Simulation summary

monoclinic Sr$_2$BN$_2$I (P2$_1$/m) was studied in r2SCAN, where its cell volume per atom equals 24.1 Å³/atom. Experimentally, it has a volume of 23.97 Å³/atom (diffraction).
Within r2SCAN, cubic ZrTl$_3$ (Pm$\bar{3}$m) is found to have a cell volume per atom of 24.4 Å³/atom.
Within PBE, orthorhombic K$_2$PtAs$_2$ (Cmcm) is found to have a cell volume per atom of 29.1 Å³/atom.
Within r²SCAN+rVV10, BiTeBrO2(TeO3) (Cm) is found to have a cell volume per atom of 18.4 Å³/atom.
Within r²SCAN+rVV10, rhombohedral double perovskite Pb$_2$ScTaO$_6$ is found to have a cell volume per atom of 13.4 Å³/atom.
Within r²SCAN+rVV10, hexagonal CsNdO$_2$ (P6$_3$/mmc) is found to have a cell volume per atom of 20.0 Å³/atom. Experimentally, it has a volume of 20.03 Å³/atom (diffraction).
Within PBE, tetragonal YOCl (P4/nmm) is found to have a cell volume per atom of 17.2 Å³/atom. Experiment gives it a volume of 16.75 Å³/atom (diffraction).
Within HSEsol, BaCdS2 (I-42d) is found to have a cell volume per atom of 27.1 Å³/atom. Experimentally, BaCdS2 (Pnma) has a volume of 26.38 Å³/atom (diffraction).
Within r²SCAN+U, Cs3CoO3(O2) (C2/m) is found to have a cell volume per atom of 24.9 Å³/atom.
Within r2SCAN, monoclinic K$_2$CS$_3$ (C2/c) is found to have a cell volume per atom of 26.9 Å³/atom.
monoclinic NSCl$_3$ (P2$_1$/m) was studied in rev-vdW-DF2, where its cell volume per atom equals 24.7 Å³/atom.
La3ONSe2 (C2/m) was studied in r²SCANh, where its cell volume per atom equals 24.2 Å³/atom.
Within PBE, CsCl-type RhIn (Pm-3m) is found to have a cell volume per atom of 17.0 Å³/atom. In the lab, RhIn (Pm-3m) shows a volume of 16.32 Å³/atom (diffraction).
Within HSEsol, monoclinic BiTh$_3$Se$_4$Cl (Pm) is found to have a cell volume per atom of 26.2 Å³/atom.
hexagonal BaHgSn (P6$_3$mc) was studied in r²SCAN+rVV10, where its cell volume per atom equals 33.3 Å³/atom. Experiment gives BaHgSn (P63/mmc) a volume of 33.17 Å³/atom (diffraction).
Within HSE06, monoclinic La$_2$AuO$_2$F$_3$ (C2/m) is found to have a cell volume per atom of 18.4 Å³/atom.
Within r²SCAN+U, Cr2W5O13 (P-1) is found to have a cell volume per atom of 11.3 Å³/atom.
V2O5 (Fdd2) was studied in r²SCAN+U, where its cell volume per atom equals 18.1 Å³/atom. When V2O5 (Pmmn) is measured, the volume is 12.91 Å³/atom (diffraction).
Within r2SCAN, triclinic Ga$_4$Se$_5$S (P1) is found to have a cell volume per atom of 24.6 Å³/atom.
Within r2SCAN, CuMnSeI (I212121) is found to have a cell volume per atom of 26.4 Å³/atom.
Within r²SCAN+rVV10, K4PtSe5 (Pmm2) is found to have a cell volume per atom of 27.4 Å³/atom.
KNaMg2H6 (P-31m) was studied in HSE06, where its cell volume per atom equals 15.5 Å³/atom.
rock-salt SnSe (Fm-3m) was studied in optB86b-vdW, where its cell volume per atom equals 27.1 Å³/atom. As measured, it has a volume of 27.27 Å³/atom (diffraction).
Within PBE, trigonal CsCu$_3$Se$_2$ (P$\bar{3}$m1) is found to have a cell volume per atom of 31.0 Å³/atom.